Computed values

With DFT-r2SCAN, we obtain for a (1 0 1)-oriented surface of ordered Mg₀.₈Cd₀.₂S [I-4m2] a surface energy γ of 0.7 J m⁻².
Calculations on zinc blende cadmium sulphide with derived from AMSET without the carriers' screening of phonons (r²SCAN's bands fitted to HSE06's, with spin-orbit coupling), and from the phonons' Boltzmann equation (r²SCAN) yield a dimensionless figure of merit at 900 K, optimised over electron concentration, with the phonon thermal conductivity scaled from 300 K of 0.104.
With r²SCAN+rVV10, from the optical spectrum, we obtain for Li₃H₂ [R-3m] a free-carrier plasma frequency ωp of 3.68 eV.
With r²SCAN+U, we obtain for CoLa₂CaO₆ [R-3] a shear modulus G of 52 GPa and an E of 138 GPa.
With DFT-r2SCAN, we obtain for the (021) surface of SrRh2Al10 [Cmcm] a surface energy γ of 1.2 J m⁻².
With BSE on r²SCAN, we obtain for Si₂CN₄ [Pba2] a N K-edge XLD of 5.85 Mb and an energy of the first N K-edge peak below the conduction band minimum (BSE) of 3.3 eV.
With DFT-r2SCAN, we obtain for Ta₆S [P-1] a volume per atom of 17 A^3/atom. In the lab, Ta6S (P-1) shows a volume of 17.26 Å³/atom (diffraction).
With DFT-HSE06, we obtain for BeZnSi₂N₄ [I-4] a volume per atom of 9 A^3/atom.
Calculations on Cd2Nb2O7 [Fd-3m] with DFT-HSE06 yield a high-frequency dielectric constant of 5.23, a lowest optical phonon frequency ω_opt(Γ) of -123 cm⁻¹ and a highest Γ-point phonon frequency including LO–TO splitting of 906 cm⁻¹.
Calculations on MgLi₆ [R-3] with DFT-r2SCAN yield a ρ of 0.75 g/cm^3, a ΔE vs. competing phases of 5 meV atom⁻¹, an atomization energy per atom of 1.61 eV atom⁻¹ and a DOS(EF) of 0.48 per eV per atom.
Calculations on the (01-12) surface of Ba6PtCu [R-3] with DFT-r2SCAN yield a surface energy γ of 0.4 J m⁻².
Calculations on FeIr3 [Pm-3m] (j: 1.2, double counting: fixed, bands: r2scan, kelvin: 600) with r²SCAN+DMFT at 600 K with J = 1.2 eV and a fixed double counting yield a relative change in resistivity for a tenfold reduction in the assumed scattering rate of 38 %, a thermoelectric power factor S²σ of the paramagnetic phase at 600 K from DMFT of 0.0 μW/(cm K²) and a paramagnetic DMFT electronic thermal conductivity at 600 K of 47.5 W/mK.
Calculations on AlZnPSe [R3m] with r²SCAN+rVV10 yield a ρ of 3.94 g/cm^3, a ΔE vs. competing phases of 8 meV atom⁻¹ and an atomization energy per atom of 3.69 eV atom⁻¹.
Calculations on Bi₃SiS₆ [Cmc2₁] with r²SCAN+rVV10 yield a heat of formation of -0.4 eV atom⁻¹.
Calculations on Ba₂OTe [P4/nmm] with HSE06+D3 yield a theoretical smallest direct band-gap energy Eg,dir of 2.53 eV, a ρ of 5.71 g/cm^3 and a ΔE vs. competing phases of -42 meV atom⁻¹. In experiments on Ba2OTe (P4/nmm), the optical gap is 3.0 eV (approximate value).
With r²SCAN+rVV10, we obtain for trigonal selenium a heat of formation of 0.0 eV atom⁻¹. When Se (amorphous, vitreous) is measured, the formation enthalpy is 5 kJ/mol (298 K).
Calculations on MgCdO2 [R-3m] with DFT-r2SCAN yield a ρ of 6.27 g/cm^3, a ΔE vs. competing phases of 59 meV atom⁻¹ and an atomization energy per atom of 4.17 eV atom⁻¹.
Calculations on RaF2 [Fm-3m] with DFT-r2SCAN yield a ρ of 6.72 g/cm^3, a ΔE vs. competing phases of -824 meV atom⁻¹ and an atomization energy per atom of 5.15 eV atom⁻¹. Measurements on it find a density of 6.7 g/cm³ (cubic, 298 K).
With r²SCAN+rVV10, we obtain for a (0 0 1)-oriented surface of Bi₄Y₅Te [I4/m] a surface energy γ of 0.7 J m⁻².
With r²SCAN+U, we obtain for FeCuNa₂O₄ [P2/m] a heat of formation of -1.4 eV atom⁻¹.
Calculations on Cs2MnCl4 [I4/mmm] with r²SCAN+U+rVV10 yield a ρ of 3.51 g/cm^3 and a ΔE vs. competing phases of -3 meV atom⁻¹.
With Boltzmann equation in the hybrid HSE06, we obtain for GeV₃O₉ [Cc] (remark: without scattering by spins) a κL,max/κL,min at 300 K (HSE06, BTE) of 1.29, a phonon thermal conductivity κph in the direction where it is lowest, from the Boltzmann equation with HSE06 at 300 K of 1.84 W/mK, an average κL at 300 K (HSE06, BTE) of 2.06 W/mK and an isotropically averaged κph for 50 nm grains at 300 K at the HSE06 level of 1.7 W/mK.
Calculations on a (1 0 2)-oriented surface of MnP-type tungsten phosphide [Pnma] with DFT-PBEsol yield a surface energy γ of 2.3 J m⁻².
With r²SCAN, for the best-conducting or the mean polarisation, we obtain for Ni₉SiSb₂ [P4/mmm] (remark: above a zero of ε1 at 0.60 eV that is too damped to count) an energy ħω_pl of the lowest plasma resonance (highest-conductivity or mean polarisation) of 17.80 eV.
Calculations on Heusler InFeCo₂ [Fm-3m] with DFT-r2SCAN yield a net magnetization of 1.4 μB per atom.
With DFT-HSE06, we obtain for CaB₂C₂ [I4/mcm] a wavenumber of the strongest Raman band above 50 cm⁻¹ at the HSE06 level of 927 cm⁻¹, a HSE06-calculated scattering efficiency S of the strongest Raman band above 50 cm⁻¹ of 15422.1 10⁻⁹ per cm and steradian, a HSE06-calculated total Raman efficiency S_tot for shifts above 50 cm⁻¹ without LO lines of 18676.8 10⁻⁹ per cm and steradian, a strongest-peak-to-total Raman area ratio A_peak/A_total (HSE06) of 83 % and a HSE06 maximum zone-center phonon frequency without the non-analytical term correction of 1322 cm⁻¹.
With r²SCAN+U, we obtain for MnBa₂TeO₆ [Fm-3m] a shear modulus G of 70 GPa and an E of 177 GPa.
Calculations on CuAs [P63/mmc] with DFT-r2SCAN yield a bulk modulus K of 113 GPa.
Calculations on L12 PbPd₃ with DFT-r2SCAN yield a volume per atom of 17 A^3/atom. When it is measured, the volume is 16.16 Å³/atom (diffraction).
Calculations on ordered MgSe₀.₂S₀.₈ [R-3m] with r²SCAN+rVV10 yield a volume per atom of 18 A^3/atom.
With DFT-r2SCAN, we obtain for Ca₂K₂Si₂O₇ [P-31m] a net magnetization of 0.0 μB per atom.
Calculations on Al₄NiNd₂Ge₂ [I4/mmm] with DFT-r2SCAN yield a phonon-limited resistivity at 300 K along the most conductive direction (r2SCAN) of 19.82 μΩ·cm.